DFT results

Crystal; Space group; Case; Theory; Remark; Result; measured
rock-salt LaN; -; -; PBEsol; -; bulk modulus 129 GPa; bulk modulus 135 GPa (rocksalt (B1), powder, 300 K, high-pressure XRD)
Ti₂VNi₃ intermetallic; R-3m; -; PBEsol; -; volume 12.7 Å³/atom; -
Zr₆RuIn₂ intermetallic; P-62m; -; SevenNet-l3i5 (machine-learned potential); -; "elastic constant C44 23.08 GPa; Poisson's ratio (Hill average) 0.437; longitudinal speed of sound in a polycrystal 3.861 km/s; transverse speed of sound in a polycrystal 1.290 km/s; elastic Debye temperature 155.4 K"; -
C18H16S2; P21/c; at 1.5 GPa; r2SCAN+D3(BJ); -; longest distance from H to its first shell of neighbours 1.097 Å; -
C₆H₉N₃S₂; P2₁; at 1 GPa; r2SCAN+D3(BJ); -; hole mass (harmonic mean over directions) 3.330 m_e; -
HfWSe₄ (hafnium tungsten selenide); P-3m1; -; r2SCAN+rVV10; -; bulk modulus 39 GPa; -
FePt₃Ni₂ intermetallic; P1; Cm ordering; r2SCAN; -; volume 13.5 Å³/atom; -
Sr₃SnS (strontium tin sulfide); Pm-3m; -; AM05; -; volume 35.2 Å³/atom; -
HfPt₃Si₄ (hafnium platinum silicide); Pm; -; PET-OMat-S (machine-learned potential); without LO-TO splitting; highest zone-center phonon 367 cm-1; -
ScPb2TaO6; P4/mbm; -; mBJ; -; calculated band gap 2.72 eV; -
SiGe5O12; Cm; -; optB88-vdW; -; calculated smallest direct gap 3.468 eV; -
C4H5BrN2O; P-1; at 4 GPa; PET-MAD-S 1.6+D3(BJ) (machine-learned potential); -; lowest optical phonon at the zone centre (negative if imaginary) 54.84 cm⁻¹; -
Ga₄As₃Bi; P-43m; -; PET-OMAD-S (machine-learned potential); -; bulk modulus 55 GPa; -
BiS2; C2/m; -; M08-HX; -; calculated band gap 3.85 eV; BiS2 (monoclinic high-pressure phase, C2/m): band gap 1.1 eV (powder, UV-Vis-NIR spectroscopy)
Ga₂InBSb₄; R3m; at 4 GPa; r2SCAN; -; density of states within about 0.2 eV of the Fermi level 0.060 states/eV per atom; -
Fe₄NiGa₂ intermetallic; R-3m; (0001) in-plane biaxial strain of +1.5%; PBEsol; -; volume 11.9 Å³/atom; -
PbZn₂SnS₄ (lead zinc tin sulfide); Pmmm; -; r2SCAN; -; volume 21.0 Å³/atom; -
Sr₂CaAl₇ intermetallic; P-4m2; -; PBEsol; -; bulk modulus 48 GPa; -
ordered YHf₁.₅Ti₀.₅Rh₃; I4mm; -; PET-OMat-S (machine-learned potential); -; formation energy -0.85 eV/atom; -
KZnBi intermetallic; P4/nmm; -; PBEsol+D3(BJ); -; volume 27.6 Å³/atom; -
Mg6GeO8; Fm-3m; -; PBEsol; -; "shear modulus (Hill average) 106.4 GPa; Young's modulus (Hill average) 256.4 GPa; elastic constant C11 262.0 GPa; elastic constant C12 86.71 GPa; elastic constant C44 121.1 GPa"; -
Zn₆SSe₂Te₃; Amm2; -; LDA; doubtful: it includes the strain energy of another functional's geometry; energy relative to the Pmm2 order 0.619 meV/atom; -
ordered Sr₂Mg₀.₅Zn₀.₅Sb₂; Cm; (001) in-plane biaxial strain of -1.5%; evGW0@r2SCAN; -; calculated band gap 1.44 eV; -
ordered InTeCl₀.₅Br₀.₅; Cm; -; rVV10; -; formation energy -0.65 eV/atom; -
CaCu₂Sn₂ intermetallic; C2/m; -; SevenNet-0 (machine-learned potential); -; "shear modulus (Hill average) 14.08 GPa; Young's modulus (Hill average) 39.11 GPa; Poisson's ratio (Hill average) 0.388; longitudinal speed of sound in a polycrystal 3.525 km/s; transverse speed of sound in a polycrystal 1.506 km/s; elastic Debye temperature 181.8 K"; -
AuSbS₂; Pnma; at 3 GPa; GW (G0W0 from PBEsol); -; "calculated smallest direct gap 1.228 eV; median energy of the optical transitions 3.546 eV"; -
Cs₃MnO₄ (cesium manganese oxide); I-42m; using the Cs₃ReO₄ cell parameters; PBEsol; doubtful; hole mass (harmonic mean over directions) 4.300 m_e; -
MgZrRuRh intermetallic; P-42m; -; r2SCAN; -; "density 8.252 g/cm³; mean distance to the nearest neighbour 2.740 Å; lattice constant a 6.389 Å; lattice constant c 6.301 Å"; -
MgSc₂Zr intermetallic; P4/mmm; -; r2SCAN+rVV10; -; "density of states within about 0.2 eV of the Fermi level 0.974 states/eV per atom; mean Fermi velocity 2.467 10⁵ m/s"; -
ordered ZnSe₀.₁S₀.₁Te₀.₈; C222; -; GAM; doubtful: it includes the strain energy of another functional's geometry; formation energy -0.31 eV/atom; -
RhNi₄ intermetallic; I4/mmm; -; rVV10; -; magnetic moment 0.69 μB/atom; -
W₃VSe₅Te₃; P3m1; -; optB88-vdW; -; magnetic moment 0.07 μB/atom; -